- LaPdCuSn2 (P21/m): HSE06 density of states within about 0.2 eV of the Fermi level 0.353 states/eV per atom
- HP-LaPdSn: PBEsol+DMFT largest lasting moment of a d shell in the paramagnet 0.011 μB, largest instantaneous moment of a d shell 0.739 μB, mass enhancement of the quasiparticles 1.006
- Bi4Sb2SeTe8, silicon on the antimony site (Si_Sb) in a sheet, 1 in 4: LDA theoretical widest gap near the Fermi level 0.380 eV, theoretical gap between filled and empty levels 0.000 eV
- Au4AgIn3Bi2 (P3m1), manganese on the bismuth site (Mn_Bi) (11-fold site), 1 in 6: PBEsol mean distance from the doped site to its 11 nearest neighbours 2.796 Å, change in volume per atom -3.120 %
- double perovskite Sr2GdNbO6, yttrium on the strontium site (Y_Sr), 12.5% Y: HISS (remark: doubtful: the cells may be in different spin or electronic states, so their differences needn't come from the stated change) theoretical widest gap near the Fermi level 4.471 eV
- NbReS4 (P-1): r2SCAN theoretical band gap 0.00 eV [experiment: NbReS4 (alloy, P-6m2): optical gap = 1.03 eV (1 layer, FTIR absorption onset)]
- SnS2 (Fd-3m), copper on the tin site (Cu_Sn), 25% Cu: HSE06 (remark: doubtful: the cells may be in different spin or electronic states, so their differences needn't come from the stated change) theoretical widest gap near the Fermi level 0.706 eV [experiment: undoped SnS2 (berndtite, P-3m1): band gap = 2.1 eV]
- Ba2MnO4 (I4/mmm), (100) face, 9.8 Å film: HSE03 (remark: not the ground state) net magnetic moment 0.50 μB per atom
- Fe2Pt, (001) slab, about 11 Å thick: PBEsol work function 4.95 eV
- Sc2RuNi (Fm-3m), (110) face, 6.7 Å film: r²SCAN+rVV10 work function 4.15 eV
- Mn2CoAl (F-43m), magnesium on the manganese site (Mg_Mn) (next to 4 Co and 4 Mn), 1 in 16: PBEsol (remark: doubtful) substitution energy 1.52 eV
- Al7P4Sb3 (R3), neutral P-on-Sb antisite, 42-atom cell: PBEsol theoretical widest gap near the Fermi level 1.157 eV, theoretical gap between filled and empty levels 1.157 eV